Simulation summary

Hg$_2$Cu$_4$Ge$_2$Te$_7$S in P1 was studied in WC (remark: doubtful: it includes the strain energy of another functional's geometry), where its formation energy equals -0.02 eV per atom.

A neutral Sb-on-In antisite (4-fold site) in AgIn4SbSe8 in R3m (28-atom cell, from the pure elements) was studied in HSE06 (remark: doubtful: it includes the strain energy of another functional's geometry), where its formation energy equals 1.35 eV.

A neutral Cd antisite on the Tl site in CdTlSb in Pnma (24-atom supercell) was studied in r2SCAN (remark: doubtful: it relaxed to a cell whose proportions differ from the given one's by over 8%), where its density of states within about 0.4 eV of the Fermi level equals 0.165 states/eV per atom.

A neutral Sr self-interstitial in Rh$_4$SrSi$_3$ in P4/mmm (relative to the pure elements, supercell of 32 atoms) was studied in HSE06 (remark: doubtful: it includes the strain energy of another functional's geometry), where its formation energy equals 4.95 eV.

Within EAM (force field), TaPt4 in I4/m is found to have a bulk modulus of 214 GPa.

Within LDA, Si substituting for Ga in CuAu-ordered Ga$_2$PAs (doped with 25% silicon and biaxially strained by +1% in the (001) plane) is found to have a calculated widest gap near the Fermi level of 0.797 eV and a calculated gap between filled and empty levels of 0.000 eV. Measurements on undoped Ga2PAs (alloy, F-43m) find a band gap of 2.0 eV (300 K).

A neutral Ca vacancy in Mo$_2$CaO$_4$ in Cmcm (relative to the pure elements, supercell of 42 atoms) was studied in HSE06 (remark: doubtful: it includes the strain energy of another functional's geometry), where its formation energy equals 3.11 eV.

a (010)-oriented SnRhY$_2$ surface in P2$_1$/m (film thickness 7.7 Å) was studied in HSE06 (remark: doubtful: it includes the strain energy of another functional's geometry), where its surface energy equals 1.21 J/m².

Within LDA, La2YNi in Pnma is found to have a calculated gap between filled and empty levels of 0.000 eV.

Ag$_2$Co$_4$NbTi in P$\bar{4}$m2 was studied in r2SCAN (remark: doubtful), where its density of states within about 0.4 eV of the Fermi level equals 0.661 states/eV per atom, its spin polarisation near the Fermi level equals -21.33 % and its largest spin moment on one atom equals 1.298 μB.

Within PET-OMAD-S (machine-learned potential), LaAuAl6 in P4/mmm is found to have an elastic constant C44 of 31.35 GPa, a highest zone-centre vibration of the computed cell of 405.8 cm⁻¹, a Poisson's ratio (Hill average) of 0.335, a longitudinal speed of sound in a polycrystal of 4.690 km/s, a transverse speed of sound in a polycrystal of 2.339 km/s and an elastic Debye temperature of 289.4 K.

Within PET-MAD-S 1.6 (machine-learned potential), the (100) surface of Pd7CuP2 in I4/mmm (5.8 Å film) is found to have a surface energy of 1.37 J/m².

Within PBEsol, Ca3Pd2In3Ge in P-62m is found to have a bulk modulus of 62 GPa.

a (100)-oriented Nb$_2$ZrHfSi$_2$ surface in I4mm (film thickness 3.8 Å) was studied in PBEsol, where its density of states within about 0.2 eV of the Fermi level equals 1.428 states/eV per atom.

Within PBEsol, W substituting for As in Cu3AsS4 in P-43m (1 in 4) is found to have a density of states within about 0.4 eV of the Fermi level of 0.290 states/eV per atom.

Within GAM, In substituting for Ga in Al$_5$GaFe$_4$ in P4/mmm (1 out of 4) (remark: doubtful) is found to have a net spin moment of the cell of 25.1 μB.